Na$_{3}$Dy$_{4}$Cu$_{24}$PdO$_{32}$ (space group Cm, monoclinic) by r2SCAN+U → V/N 11 Å^3/atom
RbTa(PO$_{4}$)$_{2}$ (space group P$\bar{3}$, trigonal) by r²SCAN → V/N 16 Å^3/atom
AcSnGe (space group Imma, orthorhombic) by r²SCAN → V/N 30 Å^3/atom
NaSr4GaAs2Te3 (space group P2/m) by r2SCAN+rVV10 → V/N 32 Å^3/atom
Sc$_{3}$CoC$_{4}$ (space group Immm, orthorhombic) by r²SCAN → V/N 11 Å^3/atom [observed: volume 11.11 Å³/atom (293 K, diffraction)]
MgSb$_{2}$O$_{6}$ (space group P$\bar{3}$1m, trigonal) by r2SCAN+rVV10 → V/N 12 Å^3/atom [observed: MgSb2O6 (P42/mnm): volume 10.97 Å³/atom (diffraction)]
MgZn2N2 (space group P-3m1) by r²SCAN → V/N 11 Å^3/atom
Ta$_{2}$Ir$_{2}$GeSi (space group P$\bar{4}$m2, tetragonal) by r²SCAN → V/N 18 Å^3/atom